Calculated properties

| compound | space group | case | theory | remark | result | observed |
|---|---|---|---|---|---|---|
| half-Heusler ZrNiSn | F-43m | temperature: 300 | r2SCAN+rVV10 | - | lattice thermal conductivity along [001] at 300 K obtained by solving the BTE with r2SCAN force constants 18.72 W/m-K; relative increase in κ_ph at T = 300 K with all elements monoisotopic (r²SCAN including dispersion forces) 11.7 % | thermal conductivity 9 W/(m K) (half-Heusler, MgAgAs type, 298 K) |
| Ag2Mg2CdTe4 | C2/m | - | r2SCAN+rVV10 | - | compression modulus 49 GPa | - |
| Mn2BPN4 | I-4, #82 | - | DFT (r2SCAN) | - | average volume per atom 9.2 Å^3/atom | - |
| Sr3BaSb4Se8F4 | P1, #1 | - | r2SCAN+rVV10 | - | average volume per atom 25.7 Å^3/atom | - |
| Ga3NaN3H(01-12) surface | P3m1, #156 | - | DFT (r2SCAN) | - | surface energy 1.58 J m-2 | - |
| AlH2SI3 | P2_1, #4 | - | r2SCAN+rVV10 | - | calculated bandgap 3.78 eV | - |
| ScTe | Fm-3m, #225 | - | DFT (r2SCAN) | - | average volume per atom 25.5 Å^3/atom | ScTe (P63/mmc): volume 24.71 Å³/atom (293 K, diffraction) |
| TiCu3Te3I | R3m, #160 | temperature: 300 | Boltzmann equation in r2SCAN+rVV10 | - | direction-averaged lattice contribution to the thermal conductivity at 300 K from Boltzmann transport theory at the r2SCAN level 3.26 W/m-K; lowest directional κ_L at 300 K (r2SCAN, phonon BTE) 3.03 W/m-K; κ_L,max/κ_L,min at 300 K (r2SCAN, BTE) 1.23; average frequency-normalised phonon linewidth at 300 K (Boltzmann transport, r2SCAN) 1.85 %; fractional contribution of intermode tunnelling to κ_ph at T = 300 K from the phonon Boltzmann equation in r2SCAN 1.52 % | - |
| ZnAl3O4N | R3m | temperature: 300, grain: 20 | Boltzmann equation in PET-MAD, on a structure that the potential relaxed and DFT didn't | - | average lattice thermal conductivity at 300 K from the Boltzmann transport equation with a machine-learned potential 16.35 W/m-K; mean phonon thermal conductivity κ_ph at 300 K for isotopically pure material (Boltzmann transport, machine-learned force field) 16.50 W/m-K; average phonon linewidth as a percentage of frequency at 300 K from a BTE calculation with a machine learning potential (MLP) 1.33 %; relative weight of the Wigner coherence term in κ_lat at 300 K (BTE with an ML interatomic potential) 2.01 %; four-phonon scattering fraction for heat-carrying phonons at 300 K (BTE, MLIP) 7.8 %; MLIP-BTE mean free path Λ_50 at 50% thermal conductivity accumulation at 300 K 13.9 nm | - |
| Sr3N | R-3c | - | DFT (r2SCAN) | - | G 8 GPa; Young modulus 22 GPa | - |
| IrScTe | F-43m, #216 | - | hybrid DFT (HSE06) | - | calculated direct band gap 0.20 eV; calculated electronic band gap E_g with SOC included 0.00 eV; density 9.79 g/cm³; formation energy with respect to competing phases -9 meV atom⁻¹ | - |
| BiSrKTeO6 | P2_1, #4 | - | hybrid DFT (HSE06) | - | calculated bandgap 2.93 eV | - |
| Bi4Ba3O12 | Im-3m, #229 | - | DFT (PBEsol) | - | average volume per atom 16.4 Å^3/atom | - |
| NbNa4O4 | I4/mmm, #139 | - | DFT (r2SCAN) | - | density 4.04 g/cm³; formation energy with respect to competing phases 219 meV atom⁻¹; cohesive energy 4.40 eV per atom | - |
| Ti3Se4(12-31) surface | P6_3/m, #176 | - | DFT (r2SCAN) | - | electron work function 4.58 eV | - |
| ZrTaAsS | P3m1 | - | r2SCAN+rVV10 | - | average volume per atom 17.5 Å^3/atom | - |
| Sc3ZrN3 | Cm | - | DFT (PBEsol) | - | formation energy from the elements -1.78 eV per atom | - |
| TiAlYBaO6 | Cm, #8 | - | DFT (r2SCAN) | - | G 87 GPa; Young modulus 219 GPa | - |
| Re4VTa5(110) surface | P4/mmm, #123 | - | DFT (PBEsol) | - | electron work function 4.72 eV | - |
| B5CN4 | I-4 | - | DFT (PBEsol) | - | compression modulus 360 GPa | - |
| Al4Pt | C2/m, #12 | - | DFT (r2SCAN) | - | formation energy from the elements -0.57 eV per atom | - |
| NiBe2O3(100) surface | P-4m2, #115 | spin polarisation off | DFT (r2SCAN) | may be polar | surface energy 1.84 J m-2 | - |
| W3Zn2O8 | P2_13, #198 | temperature: 300, grain: 50 | Boltzmann equation in PET-MAD, on a structure that the potential relaxed and DFT didn't | - | four-phonon scattering fraction for heat-carrying phonons at 300 K (BTE, MLIP) 4.5 %; MLIP-BTE mean free path Λ_50 at 50% thermal conductivity accumulation at 300 K 127.5 nm; a-axis lattice thermal conductivity at 300 K (BTE, machine-learned potential) 7.41 W/m-K; MLIP-based phonon thermal conductivity in the b direction at 300 K from Boltzmann transport theory 7.41 W/m-K; lattice contribution to the c-axis thermal conductivity at 300 K from Boltzmann transport theory with a machine learning potential (MLP) 7.41 W/m-K; κ_l,avg (grain size 50 nm, 300 K, MLIP-BTE) 2.54 W/m-K | - |
| SiSF8 | P1, #1 | - | r2SCAN+rVV10 | - | formation energy from the elements -2.55 eV per atom | - |
| NaRb2SbSe2S2 | Fmm2, #42 | - | r2SCAN+rVV10 | - | compression modulus 20 GPa | - |
| Sc2Mg7N | P-3m1 | - | DFT (r2SCAN) | - | average volume per atom 20.8 Å^3/atom | - |
| Bi2AuHf5 | I4/mcm, #140 | - | r2SCAN, with independent particles | - | 193 nm k value of the film 2.46; optical constant n of the film at a wavelength of 193 nm 2.12; thickness needed to block 193 nm light to OD 3 43 nm | - |
| BeRh2Ti | Fm-3m, #225 | - | DFT (r2SCAN) | - | average volume per atom 12.7 Å^3/atom | - |
| CdMg3Ba2As4 | P-4m2, #115 | carriers: both | HSE06 with spin-orbit coupling where it matters, over all directions | - | m_e* 0.40 m_e | - |
| MgLiB3C3(0001) surface | P6_322, #182 | - | DFT (r2SCAN) | - | surface energy 1.35 J m-2 | - |
| Hg2As3P | P212121 | temperature: 600, bands: hse06, carriers: holes, doping: 19 | r2SCAN's bands fitted to HSE06's (with spin-orbit coupling) | - | HSE06+SOC band gap of the bands used 0.83 eV | - |
| Ni3Mg2O8(110) surface | C2/m, #12 | spin polarisation off | r2SCAN+U | - | surface energy 1.79 J m-2 | - |